Simulation summary

Sn<sub>2</sub>K<sub>2</sub>Se<sub>5</sub> [C2/c, #15], +2% equibiaxial strain in (010)
functional: mBJ
computed band gap: 1.55 eV

NbTaAgLiO<sub>6</sub> [R3, #146]
functional: SCAN
volume: 11.6 Å³ per atom

Ni<sub>3</sub>Co [Cmmm, #65], -1% equibiaxial strain in (001)
functional: vdW-DF-cx
density of states within about 0.2 eV of the Fermi level: 1.373 states/eV per atom
mean Fermi velocity: 2.427 10⁵ m/s
spin polarisation near the Fermi level: -77.54 %
largest spin moment on one atom: 1.629 μB
measured: unstrained Ni3Co (alloy, Fm-3m): ordered moment = 1.9 μB (for Co, neutron diffuse scattering)

SbVC2 [P63mc]
functional: PET-MAD-S 1.6 (machine-learned potential)
volume: 13.9 Å³ per atom

PtTiSiGe [Pmc2<sub>1</sub>, #26], +4.5% (001) biaxial strain, out-of-plane dimension fixed
functional: PET-OMAD-S (machine-learned potential)
remark: doubtful: it relaxed to a cell whose proportions differ from the given one's by over 8%
energy relative to the unstrained cell: 55.28 meV/atom
mean in-plane stress, positive in tension: 11.34 GPa

TaHfGeO<sub>6</sub> [Imm2, #44]
functional: PBEsol
density of states within about 0.2 eV of the Fermi level: 0.094 states/eV per atom

TaVN2 [P3m1]
functional: r2SCAN
formation energy: -1.10 eV per atom

Heusler TiRu2Al [Fm-3m]
functional: PBEsol
bulk modulus: 229 GPa

ordered PbS<sub>0.5</sub>Se<sub>0.5</sub>, two-dimensional (2D) nanosheet
functional: PBEsol
lattice constant a: 4.249 Å
lattice constant b: 4.256 Å
mean distance to the nearest neighbour: 2.721 Å
height between the outermost atoms: 2.773 Å
shortest distance from Se to its first shell of neighbours: 2.774 Å
longest distance from Se to its first shell of neighbours: 3.022 Å

NiAs-type magnesium selenide
functional: LDA
computed band gap: 2.24 eV
measured: MgSe (zincblende, F-43m): band gap = 4.0 eV

Bi<sub>5</sub>SbS<sub>9</sub>, two-dimensional (2D) nanosheet
functional: LDA
electron affinity: 5.64 eV

Ir<sub>2</sub>MgO<sub>4</sub> [Fd-3m, #227]
functional: HSE06@PBE
computed smallest direct gap: 2.749 eV

Nb<sub>4</sub>Se<sub>3</sub> [R-3m, #166], using the Bi<sub>4</sub>Se<sub>3</sub> cell parameters
functional: rev-vdW-DF2
mean distance to the nearest neighbour: 2.652 Å
mean distance from the Nb site to its 6 nearest neighbours: 3.080 Å

AlInO<sub>3</sub> [R-3c, #167]
functional: MACE-MPA-0+D3(BJ) (machine-learned potential)
elastic constant C44: 86.65 GPa
Poisson's ratio (Hill average): 0.365
longitudinal speed of sound in a polycrystal: 6.481 km/s
transverse speed of sound in a polycrystal: 2.992 km/s
elastic Debye temperature: 465.2 K

MoVN<sub>2</sub> [P-6m2, #187]
functional: TPSS
density of states within about 0.2 eV of the Fermi level: 0.489 states/eV per atom
mean Fermi velocity: 4.162 10⁵ m/s

AlInPAs [R3m, #160], -1% equibiaxial strain in (10-10)
functional: PET-MAD-S 1.6 (machine-learned potential)
energy relative to the unstrained cell: 1.963 meV/atom
mean in-plane stress, positive in tension: -1.290 GPa